DFT results

BEEF-vdW run on orthorhombic SbSeI [Pnma] finished: cell parameter a = 9.267 angstrom, lattice constant b = 4.229 angstrom, unit-cell parameter c = 11.218 angstrom; vs experiment: a = 8.708, b = 4.131, c = 10.422 Å (on the paper's own axes)
HSE06 hybrid DFT run on tetragonal thallium silver telluride (TlAgTe2) [I-4m2] finished: cell parameter a = 3.525 angstrom, unit-cell parameter c = 18.968 angstrom; vs experiment: a = 3.92, c = 15.22 Å (diffraction)
HSE06+D3 run on B20 FeGe finished: cell parameter a = 4.721 angstrom; vs experiment: a = 4.701 Å (cubic B20, 290 K)
r2SCAN+D3 run on corundum-type Rh2O3 finished: cell parameter a = 5.128 angstrom, unit-cell parameter c = 13.832 angstrom; vs experiment: a = 5.11, c = 13.82 Å (corundum type)